DFT results

At the LDA level, TaSeS (space group P3m1, trigonal) shows a formation energy per atom of -0.98 eV/atom.
According to r2SCAN+rVV10, lead manganese oxide (PbMn2O6) (space group P-31m, trigonal) has a maximum magnetic moment on an individual atom of 2.40 Bohr magnetons, a magnetization of 0.00 T and an energy of the lowest non-ferromagnetic order relative to the ferromagnetic state of -14.5 meV per magnetic atom.
At the HSE level, potassium palladium arsenide (K2PdAs2) (space group Cmcm, orthorhombic) shows a calculated direct band gap of 1.60 eV.
At the DD-r2SCANH with spin-orbit coupling level, CaWO4 (space group I41/a) shows a DD-r²SCANH Eg(min. direct) − Eg(fundamental) of 0.00 eV.
At the r2SCAN+rVV10 level, sodium indium sulfide (Na5In2S2) (space group Cmcm, orthorhombic) shows a volume of 23.7 Å3/atom.
According to r²SCAN, strontium copper telluride (SrCu2Te2) (space group Pnma, orthorhombic) has a formation energy per atom of -0.80 eV/atom.
According to HSE, chalcopyrite MgSiN2 (space group I-42d, tetragonal) has a calculated direct band gap of 4.96 eV. Measurements on MgSiN2 (Pna21) find a smallest direct gap of 6.35 eV (film, optical transmittance).
According to r2SCAN+rVV10, calcium cadmium antimonide (CaCd2Sb2) (space group P-3m1, trigonal) has a ρ of 5.94 g cm⁻³, an energy above the convex hull of competing phases of -56 meV/atom and an E_coh of 2.67 eV/atom.
At the r2SCAN+D4 level, ScPS4 (space group P4/nbm, tetragonal) shows a magnetic moment of 0.00 μB per atom.
According to r²SCAN, the La-Au-Al compound LaAuAl (space group I41md, tetragonal) has a formation energy per atom of -0.77 eV/atom.
According to DD-r2SCANH with spin-orbit coupling, cesium rubidium cobalt chloride (Cs2RbCoCl6) (space group Fm-3m, cubic) has a calculated electronic band gap of 5.33 eV.
According to r2SCAN, for the best-conducting or the mean polarisation, IrTe2 (space group C2/m) has a lowest plasmon energy for the electric field along the most conductive direction or averaged over directions of 20.26 eV.
According to HSE, spinel Sn3N4 (space group Fd-3m, cubic) has a calculated direct band gap of 1.64 eV. In experiments on it, the band gap is 1.55 eV (γ, spinel).
According to r²SCAN, CsAsTeO6 (space group P312, trigonal) has a r2SCAN electronic dielectric constant of 2.95.
According to r²SCAN, La(OH)Se (space group P21/m, monoclinic) has a ρ of 4.93 g cm⁻³, an energy above the convex hull of competing phases of -25 meV/atom and an E_coh of 5.13 eV/atom.
According to r²SCAN, the Y-Mg-Ru compound Y2MgRu2 (space group I4/mmm, tetragonal) has a magnetic moment of 0.00 μB per atom.